DFT results

Calculations on reidite (zirconium(IV) silicate) with mBJ yield a hole effective mass (harmonic mean over directions) of 1.800 m0.

Calculations on zinc aluminate (ZnAl2O4) (space group Cmcm) with SevenNet-l3i5+D3(BJ) (machine-learned potential) yield an atomic volume of 8.7 A^3/atom. In experiments on ZnAl2O4 (Fd-3m), the volume is 9.44 Å³/atom (diffraction).

Calculations on In3AlP3As (space group P3m1) (under biaxial strain of -2.25% in the (0001) plane, other dimensions fixed) with r2SCAN+D4 (remark: doubtful) yield an effective mass of electrons of 0.12 m0.

Calculations on C4H9AsO4S (space group Pc) with r2SCAN+D3(BJ) (remark: doubtful) yield a hole effective mass (harmonic mean over directions) of 1.669 m0.

Calculations on Sc4Tl4Te7Se (space group R3m) with PBEsol yield an atomic volume of 29.6 A^3/atom.

With PBEsol, we obtain for Pt3S3TeSe2 (space group Cm) (ε_biax = +0.8% in the (001) plane) an atomic volume of 20.5 A^3/atom.

Calculations on Ti2CoAu (space group P4/mmm) with HSE06 yield a magnetic moment per atom of 0.46 μB/atom.

Calculations on Ti4Fe2IrRh (space group P4/mmm) with N12 yield a density of electronic states g(E) within roughly 0.2 eV on either side of the Fermi level of 0.822 states/eV per atom, a spin polarisation near the Fermi level of 40.57 % and a maximum local spin moment of 1.088 Bohr magnetons.